First-principles data

## silicon dioxide (SiO2) (space group No. 5), biaxial ε∥ = -0.75%, (001) plane
BKS (force field) results
cell volume per atom: 18 Å³/atom
lab value: unstrained SiO2 (P3221): volume 12.57 Å³/atom (diffraction)

## Ti2CaSrO6 (space group No. 63), biaxial ε∥ = -0.75%, (010) plane
rigid-ion Morse (force field) results
cell volume per atom: 12 Å³/atom

## Ge2Si (space group No. 119), biaxial ε∥ = +2%, (001) plane
GFN1-xTB (tight binding) results
cell volume per atom: 24 Å³/atom

## CsCl-type CsAu (space group Pm-3m)
DFT-LDA results
cell volume per atom: 33 Å³/atom
lab value: volume 38.71 Å³/atom (diffraction)

## MoWSe2Te2 (space group No. 187), biaxial ε∥ = +1%, (0001) plane
r²SCAN+D3(BJ) results
cell volume per atom: 23 Å³/atom

## HfPbO2S (space group No. 123), under 6 GPa
PET-OMAD-S (machine-learned potential) results
cell volume per atom: 16 Å³/atom

## ordered MoS1.5Se0.5 (space group No. 156), biaxial ε∥ = +1.5%, (0001) plane
PET-OMAD-S+D3(BJ) (machine-learned potential) results
cell volume per atom: 17 Å³/atom

## SnSi2Ge3 (space group Imm2), -1.2% biaxial strain in the (001) plane
MACE-MPA-0 (machine-learned potential) results
cell volume per atom: 24 Å³/atom

## ZnGeCS (space group No. 25)
r2SCAN meta-GGA results
cell volume per atom: 16 Å³/atom

## ZrNbCo4Si4 (space group No. 12)
MACE-MPA-0 (machine-learned potential) results
cell volume per atom: 13 Å³/atom

## rock-salt tin monoselenide (space group No. 225)
DFT (PBE) results
cell volume per atom: 28 Å³/atom
lab value: volume 27.27 Å³/atom (diffraction)

## Hf3Sr2BaO9 (space group No. 123)
SevenNet-l3i5 (machine-learned potential) results
cell volume per atom: 14 Å³/atom

## SnZnPAs (space group No. 24)
MACE-MPA-0 (machine-learned potential) results
cell volume per atom: 25 Å³/atom

## AlGaYN3 (space group No. 4)
DFT (PBE) results
cell volume per atom: 13 Å³/atom

## Mo2WTaS8 (space group No. 156)
GFN1-xTB (tight binding) results
cell volume per atom: 17 Å³/atom

## AgAu (space group No. 187)
DFT-LDA results
cell volume per atom: 16 Å³/atom

## zinc-blende niobium mononitride
DFT (PBE) results
cell volume per atom: 13 Å³/atom
lab value: NbN (Fm-3m): volume 10.57 Å³/atom (diffraction)

## rock-salt zirconium mononitride (space group No. 225)
rev-vdW-DF2 results
cell volume per atom: 12 Å³/atom
lab value: volume 11.99 Å³/atom (diffraction)

## rock-salt strontium selenide, under 8 GPa
r2SCAN meta-GGA results
cell volume per atom: 27 Å³/atom
lab value: SrSe (Fm-3m) at ambient pressure: volume 30.23 Å³/atom (diffraction)

## BiScO3 (space group I4/mcm)
r2SCAN meta-GGA results
cell volume per atom: 13 Å³/atom
lab value: BiScO3 (C2): volume 13.73 Å³/atom (diffraction)

## YLaMgO4 (space group No. 107)
r2SCAN meta-GGA results
cell volume per atom: 13 Å³/atom

## C15 Co2Nb (space group No. 227), biaxial ε∥ = +1.5%, (001) plane
DFT (PBE) results
cell volume per atom: 13 Å³/atom
lab value: unstrained Co2Nb (Fd-3m): volume 12.95 Å³/atom (diffraction)

## TiSi3O8 (space group No. 143)
DFT (PBEsol) results
cell volume per atom: 18 Å³/atom

## hexagonal gallium(III) phosphide, biaxial ε∥ = -1.5%, (0001) plane
PET-OMat-S (machine-learned potential) results
cell volume per atom: 20 Å³/atom
lab value: unstrained GaP (F-43m): volume 20.24 Å³/atom (diffraction)

## Cu2PI (space group No. 187)
PBE+D3(BJ) results
cell volume per atom: 22 Å³/atom

## B2NSb (space group P-6m2)
r²SCAN+rVV10 results
cell volume per atom: 16 Å³/atom

## Al3Cu2AgO6 (space group No. 12), biaxial ε∥ = -1%, (001) plane
PET-OMAD-S (machine-learned potential) results
cell volume per atom: 10 Å³/atom

## GaScO3 (space group No. 161)
PET-MAD-S 1.6 (machine-learned potential) results
cell volume per atom: 11 Å³/atom

## B4N3P (space group No. 25)
PBE+D3(BJ) results
cell volume per atom: 11 Å³/atom

## Co2SiO4 (space group Fd-3m), +0.8% biaxial strain in the (110) plane
PET-OMat-S (machine-learned potential) results
cell volume per atom: 10 Å³/atom
lab value: unstrained Co2SiO4 (Pnma): volume 10.51 Å³/atom (2 K, diffraction)

## Sr2MgTeO6 (space group No. 123), under 4 GPa
DFT (PBEsol) results
cell volume per atom: 13 Å³/atom

## MoHfN2 (space group No. 187)
DFT (PBE) results
cell volume per atom: 11 Å³/atom